Experimentally, LaB3O6 (C2/c) has a volume of 10.60 Å³/atom (diffraction). When γ-LaB3O6 is calculated with r2SCAN meta-GGA, the mean atomic volume is 9 Å3/atom. We ran DFT (PBE) on Al2RhNi (Fm-3m, no. 225) and found that its mean atomic volume is 13 Å3/atom. When Cu3PO4 (C2/c, no. 15) is calculated with r2SCAN meta-GGA, the mean atomic volume is 11 Å3/atom. We ran r2SCAN meta-GGA on Os2CeSi2 (I4/mmm, no. 139) and found that its mean atomic volume is 17 Å3/atom. Experiment gives RbGeI3 (Pm-3m) a volume of 43.07 Å³/atom (diffraction). We ran r2SCAN+rVV10 on RbGeI3 (P212121) and found that its mean atomic volume is 38 Å3/atom. In the lab, MoK2O4 (C2/m) shows a volume of 18.21 Å³/atom (diffraction). When MoK2O4 (Fddd, no. 70) is calculated with DFT (PBEsol), the mean atomic volume is 19 Å3/atom. When Ba3AsO (Cmcm, no. 63) is calculated with r2SCAN+rVV10, the mean atomic volume is 30 Å3/atom. When CuSbI (R-3m) is calculated with r2SCAN+rVV10, the mean atomic volume is 30 Å3/atom. We ran DFT (PBE) on LaCu5 (Cmcm) and found that its mean atomic volume is 16 Å3/atom. We ran r2SCAN+rVV10 on PbMgI4 (P2/m) and found that its mean atomic volume is 38 Å3/atom. When AuCa26S27 (I4/mmm, no. 139) is calculated with r2SCAN meta-GGA, the mean atomic volume is 23 Å3/atom. We ran r2SCAN meta-GGA on ZrPrN2 (R-3m, no. 166) and found that its mean atomic volume is 14 Å3/atom.